DFT results

When Ba$_2$SrZr$_2$SnO$_9$ (P3m1) (under biaxial strain of +1% in the (0001) plane) is calculated with GLLB-SC, the computed band gap is 7.0 eV.

When TaNbO5 (Pm) (at 1.5 GPa) is calculated with HSE06@PBE, the computed band gap is 3.7 eV.

We ran HSE03 on ordered Ba$_{0.5}$Sr$_{0.5}$PtO$_3$ (P$\bar{6}$m2) (pressure: 5 GPa) and found that its computed band gap is 3.1 eV.

When BiFeO3 (R3c) (+2% biaxial strain in the (10-10) plane, other dimensions held) is calculated with r2SCAN, the computed band gap is 0.0 eV.

When InNbO4 (P-4m2) is calculated with GW (G0W0@PBE), the computed band gap is 3.2 eV.

When Pb$_2$FeNbO$_6$ (P4/mmm) (sheared by +3% between the [001] and [100] axes) is calculated with PBEsol, the computed band gap is 0.0 eV. As measured, unstrained PbFe0.5Nb0.5O3 (perovskite, Cm) has a band gap of 2.55 eV (powder, UV-Vis spectroscopy).

We ran vdW-DF2 on In (R-3m) and found that its computed band gap is 0.0 eV. In experiments on In (phase not stated), the band gap is 0 eV (a metal, no gap).

We ran PBE on anatase titanium(IV) oxide (sheared by +3% between the [100] and [001] axes) and found that its computed band gap is 2.1 eV. As measured, unstrained TiO2 (anatase, I41/amd) has a band gap of 3.2 eV.